First-principles data

TiS in P63/mmc, +0.5% uniaxial strain along [0001]
functional: MS2
density of states N(E) averaged over approximately EF ± 0.2 eV: 0.537 states/eV per atom
mean carrier speed at the Fermi energy: 2.725 10⁵ m/s

BeCd2HgTe4 in Pmm2, no. 25
functional: HSE06@PBE
calculated band gap: 1.4 eV

Al2CS in R3m, no. 160, uniaxial strain ∥ [1-100]: +0.5%
functional: PBEsol
remark: without LO-TO splitting
maximum zone-center phonon frequency (no LO-TO splitting): 730 cm^-1

ZrS2, sheet, -1.5% biaxial strain in its plane
functional: HSEsol
ionisation energy: 7.0 eV

Ge2Si3C3Sn2 in P3m1, no. 156
functional: rVV10
heat of formation: 0.3 eV atom⁻¹

cubic SrZrO3 in Pm-3m, no. 221
functional: PBE0@PBE
calculated band gap: 5.9 eV

SnMoS4 in P-6m2, no. 187, (0001)-plane biaxial strain: +1.5%, cell clamped out of plane
functional: PBE+D3(BJ)
remark: without LO-TO splitting
maximum zone-center phonon frequency (no LO-TO splitting): 411 cm^-1

HfSi3C2Ge2 in P3m1, at 12 GPa
functional: PET-OMAD-S (machine-learned potential)
atomic volume: 14 A^3/atom

Cd5HgS3Se3 in Cm, no. 8, (001)-plane biaxial strain: +3%, cell clamped out of plane
functional: PBE
effective mass of electrons: 0.04 m_e

ordered GeS0.5Se0.5 in Pmn2_1, no. 31, +3.6% shear, axes [100] and [001]
functional: GW (G0W0 from PBE)
calculated band gap: 1.3 eV
measured: unstrained GeS0.5Se0.5 (alloy, Pnma): band gap 1.38 eV (polarised absorption and photoreflectance)

rocksalt SnSe in Fm-3m, no. 225
functional: r2SCAN
shear modulus (VRH average): 32.61 GPa
isotropic Young's modulus in the Voigt–Reuss–Hill (VRH) scheme: 81.57 GPa
single-crystal elastic constant C11: 139.3 GPa
single-crystal elastic constant C12: 12.11 GPa
single-crystal elastic constant C44: 20.14 GPa
νH: 0.251
measured: SnSe (Pnma): shear modulus 9.7 GPa (ultrasonic pulse echo); SnSe (α, Pnma): Young's modulus 39 GPa, Poisson's ratio 0.22

ordered Sc0.5Ga0.5N in P3m1, no. 156, biaxial ε∥ = -1%, (11-20) plane
functional: LDA
calculated smallest valence-to-conduction band gap at the same k-point: 2.116 eV

ordered Ge0.25Sn0.75O, 2D form
functional: HSE06@PBE
ionisation energy: 6.0 eV

H12CuSnN2O6 in P-1, no. 2, (100)-plane biaxial strain: +3%, cell clamped out of plane
functional: rev-vdW-DF2
maximum local spin moment: 0.572 μ_B
strain energy Es: 2.814 meV per atom
mean in-plane stress σ∥ (positive = tensile): 2.382 GPa

Pd3Nb2Se8 in Pbam, no. 55, uniaxial strain ∥ [100]: -1.2%
functional: PET-OMat-S+D3(BJ) (machine-learned potential)
atomic volume: 21 A^3/atom

Co2Pd in Immm, no. 71, biaxial ε∥ = -3%, (001) plane
functional: MEAM (force field)
remark: doubtful: it relaxed to a cell whose proportions differ from the given one's by over 8%
strain energy Es: 28.20 meV per atom
mean in-plane stress σ∥ (positive = tensile): -11.94 GPa

Ge2SiC in P-6m2, no. 187
functional: MS2
remark: doubtful: it includes the strain energy of another functional's geometry
heat of formation: 1.4 eV atom⁻¹

CoNiAl2 in R3m, no. 160
functional: PET-OMat-S (machine-learned potential)
heat of formation: -0.1 eV atom⁻¹

LiCrPBr in P3m1, no. 156, biaxial ε∥ = +1.5%, (0001) plane
functional: HSE06
maximum local spin moment: 3.285 μ_B

NiAs-type CrTe, biaxial ε∥ = -2.4%, (11-20) plane
functional: LDA
atomic volume: 20 A^3/atom
measured: unstrained CrTe (P63/mmc): volume 21.31 Å³/atom (diffraction)

NaLaZr2O6 in Pmm2, no. 25
functional: PBEsol
heat of formation: -3.3 eV atom⁻¹

MnVO4 in Cmcm, no. 63, uniaxial strain ∥ [100]: -3%
functional: MACE-MPA-0 (machine-learned potential)
remark: doubtful: it relaxed to a cell whose proportions differ from the given one's by over 8%
strain energy Es: 4.523 meV per atom
σ (uniaxial, tension positive): -3.645 GPa

Pb3Ge3WO12 in R3, no. 146
functional: PBEsol
atomic volume: 17 A^3/atom

CoP in P63/mmc
functional: LDA
density of states N(E) averaged over approximately EF ± 0.2 eV: 0.520 states/eV per atom
mean carrier speed at the Fermi energy: 5.359 10⁵ m/s

Al6C3O2 in R-3m, no. 166
functional: MACE-MPA-0 (machine-learned potential)
bulk modulus: 161 GPa

TiSn2Si3O12 in P2, no. 3, biaxial ε∥ = -1%, (100) plane
functional: PBEsol
length of lattice vector a: 5.759 Å
cell length b: 5.057 Å
length of lattice vector c: 9.181 Å
density: 3.488 g/cm³
nearest-neighbor distance averaged over all atoms: 1.691 Å
distance from titanium to the closest atom in its first coordination shell: 1.794 Å

delta2-MoN, uniaxial strain ∥ [0001]: -0.5%
functional: MACE-MPA-0 (machine-learned potential)
remark: without LO-TO splitting
maximum zone-center phonon frequency (no LO-TO splitting): 375 cm^-1

ZrSnTe4 in P-3m1, no. 164
functional: r2SCAN+rVV10
heat of formation: -0.6 eV atom⁻¹

Mg5HgO6 in C2/m
functional: PBE0@PBE
calculated band gap: 3.3 eV

KMgSb in P4/nmm, -3% biaxial strain in the (110) plane
functional: LDA
length of lattice vector a: 4.694 Å
length of lattice vector c: 7.807 Å
density: 3.579 g/cm³
nearest-neighbor distance averaged over all atoms: 3.047 Å
distance from magnesium to the closest atom in its first coordination shell: 2.858 Å
largest Mg–ligand distance in the first coordination shell: 2.858 Å
measured: unstrained KMgSb (P4/nmm): a = 4.812, c = 8.202 Å

BaAlSn in P-6m2, no. 187
functional: r2SCAN
density: 4.819 g/cm³
nearest-neighbor distance averaged over all atoms: 3.034 Å
length of lattice vector a: 4.641 Å
length of lattice vector c: 5.228 Å
⟨d⟩ from the Sn site to its 3 NNs: 2.680 Å

Ni in Fm-3m, no. 225
functional: PBE
atomic volume: 11 A^3/atom
measured: volume 10.94 Å³/atom (293 K, diffraction)